Computed values

NiSi4Ti3 (No. 6), [010] axis strained uniaxially by +1% / DFT-LDA / cell volume per atom: 13.5 A^3/atom
ordered W0.5Mo0.5Se2 (No. 59), [001] axis strained uniaxially by -4.5% / PBE+D3(BJ) / lowest zone-center optical phonon frequency (negative if imaginary): 27.72 cm-1
cubic F6K2Mn, keeping the Rb2MnF6 lattice / HSE06 hybrid DFT / calculated bandgap energy: 5.54 eV
GaSbSe2Te, two-dimensional (2D) nanosheet, +0.5% equibiaxial in-plane strain / r2SCAN meta-GGA / calculated bandgap energy: 0.21 eV
Ga2LiPt (No. 225) / SevenNet-l3i5 (machine-learned potential) / formation enthalpy: -0.62 eV/atom
CrMo3N4 (No. 12), at p = 5 GPa / DFT (PBEsol) / lattice constant a: 4.834 Å / b-axis lattice constant: 2.787 Å / lattice parameter c: 10.96 Å / mass per unit volume: 8.902 g cm⁻³ / mean NN distance: 2.098 Å / minimum first-shell coordination distance d_min of Mo: 2.143 Å
AlCrN3W (No. 155) / DFT-LDA / formation enthalpy: -0.88 eV/atom
Al3NiRh (No. 156) / DFT (PBEsol) / density of states within about 0.2 eV of the Fermi energy: 0.394 states/eV per atom
Cs6OI4 (R-3c) / HSE06@PBE / calculated bandgap energy: 3.56 eV
pyrite O2Ti / SevenNet-0 (machine-learned potential) / formation enthalpy: -2.91 eV/atom [experiment: O2Ti (phase not stated): formation enthalpy -944.7 kJ/mol (298 K)]
MgZn2Se3 (Imm2) / DFT (PBEsol) / static dielectric constant: 9.2
FeMnPt2 (No. 47) / DFT-LDA / density of states within about 0.4 eV of the Fermi energy: 0.739 states/eV per atom / maximum site-projected spin moment: 3.551 μ_B
Nb2Ru4TaTi (No. 38), at p = 2 GPa / MACE-MPA-0 (machine-learned potential) / cell volume per atom: 15.6 A^3/atom
Sr2ZrNbO6 (P4/mmm) / SevenNet-0 (machine-learned potential) / bulk modulus B: 157 GPa
pyrochlore Mn2O7Tm2 / PBE+U / lattice constant a: 9.938 Å [experiment: a = 9.852 Å]
fcc Co, in the ferromagnetic phase / r2SCAN meta-GGA / density of states within about 0.4 eV of the Fermi energy: 0.738 states/eV per atom / spin polarization around the Fermi energy: -68.14 % / maximum site-projected spin moment: 1.953 μ_B [experiment: Co (cubic close-packed (fcc), nanocrystalline, Fm-3m): ordered moment 1.8 μB (film, 21.6 nm, for Co, 300 K, SQUID magnetometry)]
hexagonal GaN / DFT (PBE) (remark: without LO-TO splitting) / maximum zone-center phonon frequency (no LO-TO splitting): 659 cm-1 [experiment: highest zone-centre phonon 692 cm⁻¹ (300 K, inelastic x-ray scattering)]
AgF2Li (No. 8), [100] axis strained uniaxially by -1.6% / DFT (PBEsol) (remark: doubtful: the differences between the cells may be largely numerical noise or rounding) / hole conductivity effective mass (directional harmonic mean): 5.958 m₀
C2MoZr (No. 123) / DFT-LDA / density of states within about 0.2 eV of the Fermi energy: 0.418 states/eV per atom / avg. Fermi velocity vF: 6.329 10⁵ m/s
ZrTiO4 (P-4m2), at 6 GPa / rigid-ion Morse (force field) / cell volume per atom: 10.7 A^3/atom
MgSnAs2 (R3m), -0.75% uniaxial strain along [11-20] / PET-MAD-S 1.6 (machine-learned potential) / strain energy per atom: 0.267 meV atom⁻¹ / uniaxial stress (+ tensile, − compressive): -0.431 GPa
Ba3O7Ti2 (No. 42), (001) biaxial strain, ε = +1% / r2SCAN+rVV10 / calculated bandgap energy: 2.58 eV
Mg2CdZnO4 (P3m1), at 6 GPa / DFT-LDA / calculated bandgap energy: 0.99 eV
AgAlAsCo (No. 6) / DFT (PBE) / cell volume per atom: 15.6 A^3/atom
ordered CdS0.5Se0.5 (No. 115), (001) plane strained biaxially by +3%, remaining dimensions unchanged / DFT (PBEsol) / calculated minimum direct band gap: 0.554 eV
Zr10NiSnAs4 (I422) / DFT (PBE) / lattice constant a: 10.76 Å / lattice parameter c: 5.455 Å
cubic antiperovskite CFe3Zn, (001) biaxial strain, ε = +0.8% / DFT (PBE) / total magnetic moment per atom: 0.83 μB per atom
FeMn4Ni5 (No. 123) / r2SCAN meta-GGA / density of states within about 0.2 eV of the Fermi energy: 0.511 states/eV per atom / spin polarization around the Fermi energy: -49.75 % / maximum site-projected spin moment: 3.666 μ_B
CGePbSe (No. 160) / rev-vdW-DF2 / density of states within about 0.2 eV of the Fermi energy: 0.363 states/eV per atom / avg. Fermi velocity vF: 7.745 10⁵ m/s
HfTa3O8 (C2/m), on the lattice of HfTi3O8 / r2SCAN meta-GGA / density of states within about 0.4 eV of the Fermi energy: 0.475 states/eV per atom
51R-SiC (R3m) / LAK / calculated minimum direct band gap: 3.998 eV [experiment: SiC (3C, F-43m): smallest direct gap 6.0 eV (298 K)]
ordered In0.75Ga0.25Se (No. 156), [1-100] axis strained uniaxially by +2% / PBE+D3(BJ) / calculated bandgap energy: 0.18 eV